Calculated properties

[DFT-r2SCAN] Fe6GeSi [P4/mmm]: volume = 11.6 Å³/atom
[r2SCAN+rVV10] trigonal MgSb₅ [P3̄m1]: volume = 29.2 Å³/atom
[DFT-r2SCAN] trigonal Ga₂MgC₂ [P3]: volume = 15.0 Å³/atom
[DFT-r2SCAN] Nb3Mo [Fm-3m]: volume = 17.3 Å³/atom
[DFT-r2SCAN] delafossite AlAgO₂ [R3̄m]: volume = 11.0 Å³/atom; vs observed: AlAgO2 (P63/mmc): volume = 11.09 Å³/atom (diffraction)
[DFT-r2SCAN] Mn3Pt2Se8 [C2/m]: volume = 22.6 Å³/atom
[DFT-r2SCAN] rhombohedral Co₂Fe₂Mn [R3̄m]: volume = 11.8 Å³/atom
[DFT-r2SCAN] cubic GaFeTiLi [F4̄3m]: volume = 13.6 Å³/atom
[r2SCANh] orthorhombic Ta₄Hf₂CaNaO₁₂ [Pmmm]: volume = 12.2 Å³/atom
[DFT-r2SCAN] LaMnFeCrN4 [Pmm2]: volume = 11.0 Å³/atom
[DFT-r2SCAN] rhombohedral Mn₄N₃ [R3̄m]: volume = 11.5 Å³/atom
[DFT-r2SCAN] W4CrFePtCu [P21/m]: volume = 14.7 Å³/atom
[r2SCAN0] rock-salt NaF [Fm-3m]: volume = 11.9 Å³/atom; vs observed: volume = 12.49 Å³/atom (341 K, diffraction)
[r2SCAN+U] monoclinic CrGa₂O₅ [C2/m]: volume = 9.9 Å³/atom
[r2SCAN+rVV10] Sc3Ni5Cu7Cd3 [P3m1]: volume = 13.6 Å³/atom
[r2SCAN+U+rVV10] orthorhombic CoLaGeO₅ [P2₁2₁2₁], non-spin-polarized: volume = 11.1 Å³/atom